Simulation summary

- Zn$_2$RbBO$_3$Br$_2$ (space group R32): r²SCAN a-axis lattice constant 4.986 Å, lattice parameter c 29.46 Å; vs lab value: a = 4.982, c = 29.2 Å (single crystal, 293 K, single-crystal X-ray diffraction)
- NbVO$_4$ (space group Pbcn), Mg$_\text{V}$ center, 1-in-8 replacement: r²SCAN a-axis lattice constant 4.557 Å, lattice parameter b 11.65 Å, lattice parameter c 4.850 Å, mean dopant–neighbour distance over the 6 closest atoms 2.046 Å, relative change in volume per atom 0.083 %
- Rh$_3$V (space group Pm$\bar{3}$m), Fe$_\text{V}$ center, 12.5% Fe doping: r²SCAN a-axis lattice constant 3.775 Å, mean dopant–neighbour distance over the 12 closest atoms 2.688 Å, relative change in volume per atom 0.083 %
- 4Hb-TaSe2 (space group P63/mmc), S substituting for Se (site 2 of 2), 1 in 32: r²SCAN+D3(BJ) a-axis lattice constant 3.465 Å, lattice parameter c 25.16 Å, relative change in volume per atom -0.327 %
- TiNi3Zn2 (space group P-3m1), Co substituting for Ni (next to 1 Ti and 7 Zn), 4.17% Co: r²SCAN a-axis lattice constant 4.091 Å, lattice parameter c 9.972 Å, mean dopant–neighbour distance over the 8 closest atoms 2.490 Å, relative change in volume per atom -0.103 %
- CaSr$_2$Ba$_3$ (space group Cmmm): r²SCAN a-axis lattice constant 6.824 Å, lattice parameter b 20.34 Å, lattice parameter c 4.978 Å, crystallographic density D$_x$ 3.015 g cm⁻³, ⟨d$_{NN}$⟩ 4.165 Å, minimum interatomic distance 4.141 Å
- In$_4$AuNi$_2$, (10$\bar{1}$1) slab, thickness ≈ 7 Å, indices referred to the ordered cell: PBEsol a-axis lattice constant 4.169 Å, lattice parameter b 18.14 Å, ⟨d$_{NN}$⟩ 2.589 Å, vertical height h between the lowest and highest atoms 5.701 Å
- BZO (space group I4/mcm), Mg$_\text{Zr}$ center, 1-in-8 replacement: PBEsol a-axis lattice constant 5.900 Å, lattice parameter c 8.358 Å, mean dopant–neighbour distance over the 6 closest atoms 2.108 Å, relative change in volume per atom -0.174 %